As measured, SrFeO3 (perovskite, Pm-3m) has a = 3.869 Å (cubic or pseudocubic perovskite cell) and a density of 5.488 g/cm³ (from unit-cell volume).
Q: What does GGA-PBEsol give for cubic perovskite SrFeO3 (space group Pm-3m) (no spin)?
A: The lattice parameter along the a axis is 3.752 Å, the density is 6.021 g cm⁻³ and the average nearest-neighbor distance is 2.031 Å.

Task: estimate the PBE+D3(BJ) result for Ti2Sn2S7Se (space group P3m1).
Answer: lattice parameter along the a axis 3.541 Å, c-axis length 23.17 Å, density 4.202 g cm⁻³, average nearest-neighbor distance 2.506 Å, min. Ti–1NN distance 2.419 Å and longest center-to-vertex distance in the Ti coordination polyhedron 2.592 Å

Q: What does GGA-PBE give for ordered CdS0.75Te0.25 (space group Amm2) (+3% biaxial strain in the (010) plane)?
A: The lattice parameter along the a axis is 4.448 Å, the unit cell dimension b is 8.426 Å, the c-axis length is 12.56 Å, the density is 4.751 g cm⁻³, the average nearest-neighbor distance is 2.628 Å and the min. S–1NN distance is 2.569 Å.

Task: estimate the PBE+D3(BJ) result for ordered W0.5Mo0.5Se2 (space group P-6m2).
Answer: lattice parameter along the a axis 3.279 Å, c-axis length 12.76 Å, density 8.324 g cm⁻³, average nearest-neighbor distance 2.532 Å, min. Se–1NN distance 2.528 Å and longest center-to-vertex distance in the Se coordination polyhedron 2.536 Å

Task: estimate the GGA-PBEsol result for CuAu-I-type GaAs0.5Sb0.5 (+3% biaxial strain in the (001) plane).
Answer: lattice parameter along the a axis 4.303 Å, c-axis length 5.728 Å, density 5.263 g cm⁻³, average nearest-neighbor distance 2.560 Å, min. Sb–1NN distance 2.638 Å and longest center-to-vertex distance in the Sb coordination polyhedron 2.638 Å

Task: estimate the PBE+U result for Sr4Cr6SO16 (space group C2).
Answer: lattice parameter along the a axis 13.52 Å, unit cell dimension b 10.22 Å, c-axis length 9.602 Å and β (conventional cell) 134.6 deg

Q: What does r2SCAN meta-GGA give for Au3CuSn4 (space group C2/m) (-2% biaxial strain in the (001) plane)?
A: The lattice parameter along the a axis is 12.89 Å, the unit cell dimension b is 4.250 Å, the c-axis length is 7.536 Å, the density is 10.87 g cm⁻³, the average nearest-neighbor distance is 2.701 Å and the min. Au–1NN distance is 2.591 Å.

Q: What does rVV10 give for ordered In0.25Ga0.75Te (space group P3m1) (-0.75% uniaxial strain along [1-100])?
A: The lattice parameter along the a axis is 4.217 Å, the c-axis length is 16.94 Å, the density is 5.287 g cm⁻³, the average nearest-neighbor distance is 2.669 Å, the min. In–1NN distance is 2.658 Å and the longest center-to-vertex distance in the In coordination polyhedron is 2.862 Å.

Experimentally, Mg3B2O6 (Pnnm) has a = 4.497, b = 5.398, c = 8.416 Å (diffraction, on the paper's own axes). Experimentally, unstrained Mg3B2O6 (kotoite, Pnnm) has a density of 3.09 g/cm³ (calculated from cell, X-ray).
Q: What does GGA-PBEsol give for Mg3B2O6 (space group Pnnm) (+1.5% biaxial strain in the (010) plane)?
A: The lattice parameter along the a axis is 4.570 Å, the unit cell dimension b is 5.333 Å, the c-axis length is 8.552 Å, the density is 3.036 g cm⁻³, the average nearest-neighbor distance is 1.578 Å and the min. Mg–1NN distance is 2.065 Å.

Task: estimate the GGA-PBEsol result for Zr2TaCo2Si3 (space group Cmc21) (+0.8% biaxial strain in the (001) plane).
Answer: lattice parameter along the a axis 3.763 Å, unit cell dimension b 9.949 Å, c-axis length 12.57 Å, density 7.979 g cm⁻³, average nearest-neighbor distance 2.416 Å and min. Zr–1NN distance 2.621 Å

Task: estimate the PBE+D3(BJ) result for HfVS4 (space group P-6m2) (spins ferromagnetic).
Answer: lattice parameter along the a axis 3.341 Å, c-axis length 11.75 Å, density 5.228 g cm⁻³ and average nearest-neighbor distance 2.456 Å

Q: What does PBE+U give for Na2CrOF4 (space group Cmcm)?
A: The lattice parameter along the a axis is 3.670 Å, the unit cell dimension b is 11.84 Å and the c-axis length is 10.92 Å.

Q: What does GGA-PBE give for ordered Ge0.25Si0.75 (space group P2/m) (+0.5% uniaxial strain along [100])?
A: The lattice parameter along the a axis is 6.477 Å, the unit cell dimension b is 3.906 Å, the c-axis length is 6.746 Å, the density is 3.053 g cm⁻³, the average nearest-neighbor distance is 2.380 Å and the min. Si–1NN distance is 2.345 Å.

Q: What does GGA-PBE give for BaNi2As2 (space group C2/m) (+1% biaxial strain in the (001) plane)?
A: The lattice parameter along the a axis is 12.58 Å, the unit cell dimension b is 4.211 Å, the c-axis length is 4.153 Å, the density is 6.487 g cm⁻³, the average nearest-neighbor distance is 2.584 Å and the min. Ba–1NN distance is 3.479 Å.

Q: What does GGA-PBE give for ordered NbAs0.5P0.5 (space group Imm2) (-1% uniaxial strain along [001])?
A: The lattice parameter along the a axis is 3.409 Å, the unit cell dimension b is 10.30 Å, the c-axis length is 11.47 Å, the density is 7.213 g cm⁻³, the average nearest-neighbor distance is 2.568 Å and the min. As–1NN distance is 2.569 Å.

Task: estimate the GGA-PBEsol result for Sr2CaMoO6 (space group Fm-3m) (at 6 GPa).
Answer: lattice parameter along the a axis 8.107 Å, density 5.078 g cm⁻³, average nearest-neighbor distance 2.113 Å, min. O–1NN distance 1.890 Å, longest center-to-vertex distance in the O coordination polyhedron 1.890 Å and ΔV/V -4.200 %